r2SCAN meta-GGA run on hexagonal CuSe finished: elastic bulk modulus = 73 GPa
r²SCAN+rVV10 run on Sb(TeO3)Cl [Pnma, no. 62] finished: elastic bulk modulus = 34 GPa
r2SCAN meta-GGA run on K3Pr(PO4)2 [P21/m, no. 11] finished: elastic bulk modulus = 56 GPa
r²SCAN+rVV10 run on TeO2 [Pmc21, no. 26] finished: elastic bulk modulus = 34 GPa [expt.: TeO2 (paratellurite, P41212): bulk modulus = 43.7 GPa (298 K, adiabatic)]
r²SCAN+U run on Ti2Si2O7 [C2/m] finished: elastic bulk modulus = 180 GPa
r2SCAN meta-GGA run on SrC2O4·H2O [P-1, no. 2] finished: elastic bulk modulus = 22 GPa
r2SCAN meta-GGA run on cubic Laves phase ThIr2 finished: elastic bulk modulus = 216 GPa
r2SCAN meta-GGA run on BaTiO3 [Amm2] finished: elastic bulk modulus = 111 GPa [expt.: bulk modulus = 116 GPa (orthorhombic perovskite, 225 K, high-pressure neutron powder diffraction)]
r²SCAN+rVV10 run on TlSe-type In0.5Ga0.5Te finished: elastic bulk modulus = 27 GPa
r²SCAN+U run on VWO4 [I41md, no. 109] (remark: In frozen waves, with the same functional and other k-points, the mode nearest to the one at 103i cm⁻¹ lies at 85i, so that frequency is doubtful) finished: elastic bulk modulus = 232 GPa
r²SCAN+rVV10 run on Bi2Te3-type In2Te3 finished: elastic bulk modulus = 32 GPa
r²SCAN+rVV10 run on Pb3SnTe4 [Pm-3m, no. 221] finished: elastic bulk modulus = 45 GPa
r2SCAN meta-GGA run on SrAu2Sn2 [P4/nmm, no. 129] finished: elastic bulk modulus = 68 GPa
r²SCAN+U run on SrCrF6 [C2/m, no. 12] finished: elastic bulk modulus = 68 GPa
r²SCAN+U run on SrV2(P2O7)2 [P-1, no. 2] finished: elastic bulk modulus = 65 GPa
r2SCAN meta-GGA run on HfO(SO4) [Pnma] finished: elastic bulk modulus = 113 GPa
r2SCAN meta-GGA run on paraelectric SrBi2Ta2O9 [I4/mmm, no. 139] finished: elastic bulk modulus = 128 GPa
r2SCAN meta-GGA run on La3Cr2N6 [I4/mmm, no. 139] finished: elastic bulk modulus = 165 GPa
r2SCAN meta-GGA run on tetragonal Mo2B [I4/mcm, no. 140] finished: elastic bulk modulus = 304 GPa [expt.: bulk modulus = 310 GPa (powder, XRD in a diamond anvil cell to 40 GPa)]
r2SCAN meta-GGA run on Mn2GaGe [I4mm] finished: elastic bulk modulus = 71 GPa
r2SCAN meta-GGA run on Ba2Cu2TeSF2 [P4mm, no. 99] finished: elastic bulk modulus = 58 GPa
r²SCAN+rVV10 run on C8H11FeO5 [P21/m, no. 11] finished: elastic bulk modulus = 24 GPa
r2SCAN meta-GGA run on Ba3WO6 [Fm-3m, no. 225] finished: elastic bulk modulus = 106 GPa